We ran r2SCAN meta-GGA on Ru3V2Y (P4/mmm) (at 6 GPa) and found that its calculated bandgap is 0.00 eV.
We ran GLLB-SC on N8Sn5Zr (R-3m) and found that its calculated bandgap is 1.69 eV.
When Ag6Cu2In (Immm) is calculated with BLYP, the calculated bandgap is 0.00 eV.
We ran HSE06 hybrid DFT on AgGePd2 (P4/mmm) and found that its calculated bandgap is 0.00 eV.
We ran HSE06 hybrid DFT on Pd2CuGa (P4/mmm) (-0.8% biaxial strain in the (001) plane) and found that its calculated bandgap is 0.00 eV.
When Ga4InP4Sb (Imm2) is calculated with HSE06 hybrid DFT, the calculated bandgap is 0.89 eV.
When AlPRb (C2/m) is calculated with DD-r²SCANH, the calculated bandgap is 1.43 eV.
We ran HSE06 hybrid DFT on Sr2LiAgP2 (Pmm2) and found that its calculated bandgap is 0.54 eV.
We ran DFT (PBEsol) on HgMn3Se3Te (P3m1) (remark: not the ground state) and found that its calculated bandgap is 0.00 eV.
We ran PBEsol+DMFT on Heusler AlNbRu2 and found that its calculated bandgap is 0.00 eV.
We ran r2SCAN meta-GGA on Br2Cl4CsNbRb (I-4m2) (+1.5% uniaxial strain along [001]) and found that its calculated bandgap is 0.00 eV.
When HfMoO8TiZr (P222) (+0.8% uniaxial strain along [010]) is calculated with mTASK, the calculated bandgap is 1.06 eV.
We ran DFT-LDA on cubic magnesium stannide and found that its calculated bandgap is 0.00 eV. Measurements on it find a band gap of 0.35 eV (antifluorite, 0 K).
We ran HSE06 hybrid DFT on BiO3Sc (Cc) and found that its calculated bandgap is 3.80 eV.
When lithium chromium oxide (LiCrO2) (C2/m) (+1.5% biaxial strain in the (001) plane) is calculated with HSE06 hybrid DFT, the calculated bandgap is 4.73 eV.
We ran r²SCAN+SOC on La2Mg4PtZn (Amm2) and found that its calculated bandgap is 0.00 eV.
We ran r2SCAN meta-GGA on HfMoPtS6 (Cm) and found that its calculated bandgap is 0.00 eV.
When LaCuPb (P63mc) (+1.5% biaxial strain in the (10-10) plane, other dimensions held) is calculated with HSE06 hybrid DFT, the calculated bandgap is 0.00 eV.
We ran HSE06 hybrid DFT on Zr4RuSi4 (C2/m) and found that its calculated bandgap is 0.00 eV.
We ran SOGGA11-X on GeNiO2 (P1) (at 4 GPa) (remark: doubtful) and found that its calculated bandgap is 2.08 eV.
When Co4Ni3Cu (P2/m) is calculated with vdW-DF2, the calculated bandgap is 0.00 eV.
We ran HSE06+D3 on C10H10F6ClN2P (C2/m) and found that its calculated bandgap is 5.49 eV.
We ran AM05 on Y2ZnIn (Imm2) and found that its calculated bandgap is 0.00 eV.
We ran HSE06 hybrid DFT on lithium hexachloroniobate (LiNbCl6) (R-3) and found that its calculated bandgap is 3.16 eV.
When O6Ru2Sr (P-31m) is calculated with HSE06 hybrid DFT, the calculated bandgap is 0.00 eV. In experiments on it, the band gap is 0.4 eV (single crystal, 10 K, Ru L3 RIXS).
When Al3Ga2N5 (Imm2) (+2.25% shear strain between [001] and [100]) is calculated with mBJ, the calculated bandgap is 4.14 eV. Experiment gives Al3Ga2N5 (alloy, P63mc) a band gap of 5.0 eV (film, 10 K, band-edge photoluminescence peak).
We ran r²SCAN+SOC on CdHg3In4La4Mg4 (P-43m) (on the lattice of Mg4La4Zn3CdIn4) and found that its calculated bandgap is 0.00 eV.
We ran DD-r²SCANH on C4H7BrINTe2 (Cc) (at 9 GPa) and found that its calculated bandgap is 2.21 eV.
When CI2La2 (P-3m1) is calculated with HSE12s, the calculated bandgap is 0.86 eV.
We ran HSE06 hybrid DFT on Ag2AuSe2 (C2/m) (on the lattice of AuAg2S2) and found that its calculated bandgap is 0.00 eV.
We ran rev-vdW-DF2 on CaPb2Br6 (R-3m) and found that its calculated bandgap is 2.58 eV.
When CuNi6Ru (P4/mmm) is calculated with DFT (PBEsol), the calculated bandgap is 0.00 eV.